Calculated properties

DFT-PBEsol gives Cd2SeTe3Zn2 [P-4m2] an electron effective mass of 0.06 m_e.
DFT-r2SCAN predicts that Rh5Ir [P4/mmm] has a theoretical band gap of 0.00 eV.
DFT-r2SCAN gives tetragonal NbO3Sr a volume of 13.1 Å³/atom. Experiment gives NbO3Sr (Pnma) a volume of 13.07 Å³/atom (diffraction).
rVV10 predicts that SSe3SiSn [P3m1] has an elastic constant C13 of 15.70 GPa, an elastic constant C33 of 34.52 GPa, an elastic constant C44 of 9.34 GPa and a Poisson's ratio (Hill average) of 0.269.
DFT-HSE06 gives HfPb2Se6Ti [P-1] an electron effective mass of 0.46 m_e.
DFT-PBEsol predicts that Al5P4Sb [R3m] has a volume of 22.0 Å³/atom.
DFT (LDA) predicts that Ag2CuSiSSe3 [Cm] has a density of states within about 0.2 eV of the Fermi level of 0.638 states/eV per atom.
SevenNet-0 (machine-learned potential) gives Ba3Cu2O5Sc2Se2 [I4/mmm] (remark: without LO-TO splitting) a highest zone-center phonon of 650 cm-1.
DFT-r2SCAN gives Ga2S4Sb [I4/m] (+1.6% biaxial strain in the (001) plane) a lattice constant a of 7.530 Å, a lattice constant c of 6.078 Å, a density of 3.753 g/cm³, a mean distance to the nearest neighbour of 2.365 Å, a shortest distance from S to its first shell of neighbours of 2.297 Å and a longest distance from S to its first shell of neighbours of 2.297 Å.
DFT-PBEsol predicts that CrMn2Ni [P4/mmm] (+1.5% uniaxial strain along [100], other dimensions held) (remark: doubtful; without LO-TO splitting) has a highest zone-center phonon of 291 cm-1.
DFT-r2SCAN gives Ge2Si3Sn [I-4m2] (+1.2% uniaxial strain along [001]) a volume of 23.2 Å³/atom.
DFT-PBEsol gives Nb3V [P4/mmm] a volume of 16.4 Å³/atom.
PBEsol+D3(BJ) gives Bi2S2Se [R3m] a formation energy of -0.56 eV/atom.
r2SCAN+rVV10 gives In3Ni2Sn [Fmm2] (remark: doubtful) an energy of mixing from NiIn2 and NiSn2 in the I4/mcm structure of -10.22 meV/atom.
DFT-r2SCAN predicts that SrO [P63/mmc] (started as P63/mmc) (remark: without LO-TO splitting) has a highest zone-center phonon of 323 cm-1. Experiment gives SrO (Fm-3m) a highest zone-centre phonon of 224 cm⁻¹.
PET-OMAD-S (machine-learned potential) predicts that Mg2PtSi2 [P4/mbm] has a volume of 16.5 Å³/atom.
DFT-PBEsol predicts that Cs2F6NaRh [Fm-3m] (+1.5% biaxial strain in the (001) plane) has an energy relative to the unstrained cell of 1.479 meV/atom and a mean in-plane stress, positive in tension of 0.920 GPa.
r2SCAN-L predicts that Mo4Nb [R-3m] has a density of states within about 0.2 eV of the Fermi level of 0.504 states/eV per atom.
DFT-PBEsol gives Al2HfRu [F-43m] a shear modulus (Hill average) of 36.48 GPa, a Young's modulus (Hill average) of 101.9 GPa, an elastic constant C11 of 170.4 GPa, an elastic constant C12 of 162.5 GPa, an elastic constant C44 of 103.3 GPa and a Poisson's ratio (Hill average) of 0.397.
DFT-r2SCAN gives MoN2 [P-6m2] (+0.75% biaxial strain in the (0001) plane) a volume of 9.6 Å³/atom.
DD-RSH-CAM predicts that Al2SSe2 [Imm2] has a theoretical smallest direct gap of 3.786 eV.
DFT-PBEsol gives pyrite-type O2Sn [Pa-3] a bulk modulus of 212 GPa. Experiment gives it a bulk modulus of 307 GPa (powder, diamond-anvil X-ray diffraction).
BEEF-vdW gives Ti3Pt3GeSi2 [Imm2] a volume of 17.5 Å³/atom.
DFT-r2SCAN predicts that InN3ScY [Imm2] (-1% biaxial strain in the (001) plane) has a longest distance from Y to its first shell of neighbours of 2.389 Å and a strain normal to the (001) plane of 0.591 %.
DFT-PBEsol gives Nb4C3 [I4/mmm] a formation energy of -0.60 eV/atom.
r2SCAN+rVV10 predicts that HfMoSe2Te2 [P-3m1] has a volume of 25.3 Å³/atom.
MACE-MPA-0 (machine-learned potential) predicts that Mn2O6Zr [P-31m] (at 7.5 GPa) (remark: not the ground state) has a volume of 10.5 Å³/atom.
WC predicts that Nb4C2SiSn [P-6m2] has a theoretical band gap of 0.00 eV.
HSE06+D3(BJ) gives AgCNO [Cmcm] a volume of 15.3 Å³/atom.
DFT-HSE06 gives Mo2NTa [C2/m] (on the lattice of TaV2N) a theoretical band gap of 0.00 eV.
RS-DDH predicts that BaLaZnNbO6 [P1] has a theoretical band gap of 5.21 eV.
DFT-r2SCAN predicts that Ru3W [Pmmn] has a volume of 14.1 Å³/atom.